{"compound": "Mg3IrGa3Ge2", "space_group": "P-62m, no. 189", "method": "r²SCAN", "number of electrons in occupied 4s states per Ge atom": 1.5, "occupied Ge 4s band center relative to the Fermi level [eV]": -8.48, "number of electrons in occupied 4p states per Ge atom": 3.5, "occupied Ge 4p band center relative to the Fermi level [eV]": -2.88}
{"compound": "RbFeCrS3", "space_group": "P2_1/m, no. 11", "method": "r²SCAN", "principal component of the electric field gradient at the chromium site [×10²¹ V/m²]": 0.92, "(Vxx − Vyy)/Vzz at the Cr site": 0.82, "modulus of the chromium nuclear quadrupole coupling e²Qq/h [MHz]": 3.33, "max. NQR freq. (Cr) [MHz]": 1.84}
{"compound": "Sc2ZrFe", "space_group": "Imm2, no. 44", "method": "r²SCAN", "number of electrons in occupied 3d states per Sc atom": 1.8, "occupied Sc 3d band center relative to the Fermi level [eV]": -1.26, "number of electrons in occupied 4d states per Zr atom": 3.4, "occupied Zr 4d band center relative to the Fermi level [eV]": -1.50, "number of electrons in occupied 3d states per Fe atom": 7.0, "occupied Fe 3d band center relative to the Fermi level [eV]": -1.61}
{"compound": "Li2Mn3F8", "space_group": "P-1", "method": "r2SCAN+U shifted to the HSE06 gap", "RI (long-wavelength limit)": 1.47, "high-frequency dielectric constant ε∞": 2.17, "refractive index at a wavelength of 589 nm": 1.48, "birefringence Δn at long wavelengths": 0.010, "Δn at 589 nm": 0.011, "Abbe number": 75}
{"compound": "Sc2RuGa8", "space_group": "P4/mmm, no. 123", "method": "r²SCAN", "average QTAIM charge of Sc [e]": 1.42, "average QTAIM charge of Ru [e]": -0.97, "average QTAIM charge of Ga [e]": -0.23}
{"compound": "C5H4CuNS", "space_group": "C2/c", "method": "r2SCAN+rVV10", "density of states effective mass for electrons [m0]": 14, "effective conduction band density of states (300 K) [per cm³]": 1.3e+21, "energy separation to the next conduction band [eV]": 0.00, "valence-band hole effective mass [m0]": 3.5, "density of states effective mass of holes [m0]": 2.8, "VB effective density of states at 300 K [per cm³]": 1.2e+20}
{"compound": "C5H9NO3S", "space_group": "P-1", "method": "r2SCAN+rVV10", "E_f [eV atom⁻¹]": -0.31}
{"compound": "SrSnO3 (strontium stannate)", "space_group": "P4/mbm, no. 127", "measured": "SrSnO3 (Pnma): field gradient asymmetry = 0.73 (for Sr, by nuclear magnetic resonance), quadrupole coupling = 31.6 MHz (for Sr, for ⁸⁷Sr, by nuclear magnetic resonance)", "method": "r²SCAN", "principal component of the electric field gradient at the strontium site [×10²¹ V/m²]": 8.75, "(Vxx − Vyy)/Vzz at the Sr site": 0.24, "modulus of the strontium nuclear quadrupole coupling e²Qq/h [MHz]": 64.5, "max. NQR freq. (Sr) [MHz]": 10.7, "principal component of the electric field gradient at the tin site [×10²¹ V/m²]": 1.79, "(Vxx − Vyy)/Vzz at the Sn site": 0.00}
{"compound": "Ag5Au2Sn", "space_group": "Pbam, no. 55", "method": "r²SCAN", "average QTAIM charge of Ag [e]": 0.08, "average QTAIM charge of Au [e]": -0.47, "average QTAIM charge of Sn [e]": 0.54}
{"compound": "Li2ScIO6", "space_group": "R3, no. 146", "method": "r²SCAN", "electron effective mass in the ab plane [m0]": 1.2, "effective electron mass in the c direction [m0]": 0.98}
{"compound": "La3FeO6", "space_group": "Cmc21", "method": "r2SCAN+U", "mh* along c [m0]": 4.4, "hole effective mass along b [m0]": 5.5, "mh* along a [m0]": 30}
{"compound": "HfCoNiGa", "space_group": "F-43m, no. 216", "method": "HSE", "calculated E_gap [eV]": 0.00}